First-principles data

PET-OMAD-S (machine-learned potential) run on rock-salt vanadium monoxide (remark: without LO-TO splitting) finished: highest phonon wavenumber at q = 0 (without LO–TO splitting) = 250 cm^-1
LDA run on AlN (space group P63/mmc) finished: theoretical minimum vertical band gap = 2.585 eV [observed: AlN (F-43m): smallest direct gap = 5.93 eV (film, spectroscopic ellipsometry)]
GGA-PBEsol run on Sc2MoN2O2 (space group P-6m2, no. 187) finished: D(E) averaged from about 0.2 eV below to about 0.2 eV above E_F = 0.388 states/eV per atom
r²SCAN run on TiSiO4 (space group P2), -1.2% uniaxial strain along [010] (remark: doubtful) finished: hole eff. mass (directional harmonic avg.) = 2.161 mₑ